| compound | symmetry | case | functional | remark | result | experiment |
|---|---|---|---|---|---|---|
| FePbRu₂ | Fm3̄m, No. 225 | - | DFT-PBEsol | - | lowest zone-centre optic mode frequency (negative when imaginary) 162.7 cm⁻¹ | - |
| AsIn₄P₃ | Cm, No. 8 | - | DFT-PBEsol | - | lowest zone-centre optic mode frequency (negative when imaginary) 46.82 cm⁻¹ | - |
| Fe₃Pd₃Pt₂ | P4̄m2, No. 115 | - | PET-OMat-S (machine-learned potential) | - | lowest zone-centre optic mode frequency (negative when imaginary) 80.30 cm⁻¹ | - |
| GeSn | C2/m, No. 12 | biaxially strained by +1.5% in the (001) plane | PET-OMAD-S (machine-learned potential) | - | lowest zone-centre optic mode frequency (negative when imaginary) 42.14 cm⁻¹ | - |
| Ti3Ta2 | P3m1 | - | PET-OMAD-S (machine-learned potential) | - | lowest zone-centre optic mode frequency (negative when imaginary) 20.97 cm⁻¹ | - |
| GeO2 | I41/amd | on the lattice of TiO2 | DFT-PBEsol | - | lowest zone-centre optic mode frequency (negative when imaginary) 170.3 cm⁻¹; average ε_∞ 4.434 | unstrained GeO2 (P42/mnm): electronic permittivity 4.4 (along c) |
| AgNa₂O₂Tl | I4mm, No. 107 | - | MACE-MPA-0+D3(BJ) (machine-learned potential) | - | lowest zone-centre optic mode frequency (negative when imaginary) 28.48 cm⁻¹ | - |
| MoCrS4 | P-6m2 | +1.2% biaxial strain in the (0001) plane | PBE+D3(BJ) | - | lowest zone-centre optic mode frequency (negative when imaginary) 36.81 cm⁻¹ | - |
| Mo₂STe₃ | - | sheet, biaxially strained in plane by +1.2% | DFT (LDA) | - | lowest zone-centre optic mode frequency (negative when imaginary) 86.68 cm⁻¹ | - |
| AgCuAl2 | P2/m | +1.2% biaxial strain in the (001) plane | EAM (force field) | doubtful: it relaxed to a cell whose proportions differ from the given one's by over 8% | lowest zone-centre optic mode frequency (negative when imaginary) 91.47 cm⁻¹ | - |
| CNbSSc | R3m, No. 160 | - | PET-OMAD-S (machine-learned potential) | - | lowest zone-centre optic mode frequency (negative when imaginary) 205.7 cm⁻¹ | - |
| wurtzite CdTe | P63mc | - | DFT-PBE | - | lowest zone-centre optic mode frequency (negative when imaginary) 24.12 cm⁻¹ | - |
| TaGeC2 | P63mc | on the lattice of TaSiC2 | PET-MAD-S 1.6 (machine-learned potential) | - | lowest zone-centre optic mode frequency (negative when imaginary) 66.70 cm⁻¹ | - |
| CsCl-type AlNi | - | -2.4% strain applied along the [001] axis | DFT-PBE | - | lowest zone-centre optic mode frequency (negative when imaginary) 290.7 cm⁻¹ | - |
| AlBiFe₂O₆ | R3, No. 146 | - | CHGNet 0.3.0 (machine-learned potential) | - | lowest zone-centre optic mode frequency (negative when imaginary) 97.49 cm⁻¹ | - |
| MoN₃Nb₂ | Immm, No. 71 | - | MACE-MPA-0 (machine-learned potential) | - | lowest zone-centre optic mode frequency (negative when imaginary) -179.8 cm⁻¹ | - |
| LuO₄Ta | P4̄m2, No. 115 | - | SevenNet-0 (machine-learned potential) | - | lowest zone-centre optic mode frequency (negative when imaginary) -121.8 cm⁻¹ | - |
| CdS₃SeZn₃ | R3m, No. 160 | - | DFT-PBEsol | - | lowest zone-centre optic mode frequency (negative when imaginary) 60.61 cm⁻¹; average ε_∞ 6.505; directionally averaged long-wavelength refractive index 2.550 | - |
| HfO₄Ti | I4̄m2, No. 119 | biaxially strained by -2.4% in the (001) plane | DFT-PBEsol | doubtful | lowest zone-centre optic mode frequency (negative when imaginary) 79.78 cm⁻¹ | - |
| CuPdSn | I4/mmm, No. 139 | - | DFT-PBEsol | - | lowest zone-centre optic mode frequency (negative when imaginary) 82.19 cm⁻¹ | - |
| YNbO4 | I-4m2 | - | MACE-MPA-0 (machine-learned potential) | - | lowest zone-centre optic mode frequency (negative when imaginary) -166.5 cm⁻¹ | - |
| AsF₈Ta | Cmmm, No. 65 | - | PET-MAD-S 1.6+D3(BJ) (machine-learned potential) | - | lowest zone-centre optic mode frequency (negative when imaginary) -206.8 cm⁻¹ | - |
| BAlAsSb | R3m | - | PET-OMAD-S (machine-learned potential) | - | lowest zone-centre optic mode frequency (negative when imaginary) 64.04 cm⁻¹ | - |
| AlC₂CuO₆ | R3̄, No. 148 | biaxially strained by -1.5% in the (0001) plane | DFT-PBEsol | - | lowest zone-centre optic mode frequency (negative when imaginary) 104.4 cm⁻¹ | - |
| TiSiO4 | Cmmm | +2% biaxial strain in the (001) plane, other dimensions held | rigid-ion Morse (force field) | - | lowest zone-centre optic mode frequency (negative when imaginary) -63.93 cm⁻¹ | - |
| w-BN | P63mc | +1.12% shear strain between [1-100] and [11-20] | DFT-PBEsol | - | lowest zone-centre optic mode frequency (negative when imaginary) 467.3 cm⁻¹ | - |
| IrNiGe | P63/mmc | - | SevenNet-l3i5 (machine-learned potential) | - | lowest zone-centre optic mode frequency (negative when imaginary) -49.91 cm⁻¹ | - |
| InO₃Ta | R32, No. 155 | - | DFT-PBE | - | lowest zone-centre optic mode frequency (negative when imaginary) -50.82 cm⁻¹ | - |
| cubic F₆Rb₂Si | Fm3̄m, No. 225 | +0.5% strain applied along the [001] axis | DFT-PBE | - | lowest zone-centre optic mode frequency (negative when imaginary) 50.69 cm⁻¹; average ε_∞ 1.876; directionally averaged long-wavelength refractive index 1.370; birefringence (n_e − n_o) 0.000 | unstrained F6Rb2Si (Fm-3m): refractive index 1.3534 (at 589 nm) |
| Cd3Zn2S3Se2 | Cm | - | DFT-PBEsol | - | lowest zone-centre optic mode frequency (negative when imaginary) 40.21 cm⁻¹ | - |
| Co₃Nb₂Ru | P6₃/mmc, No. 194 | - | PET-OMat-S (machine-learned potential) | - | lowest zone-centre optic mode frequency (negative when imaginary) 55.04 cm⁻¹ | - |
| TaNb4C5 | Amm2 | - | PET-OMat-S (machine-learned potential) | - | lowest zone-centre optic mode frequency (negative when imaginary) 46.99 cm⁻¹ | - |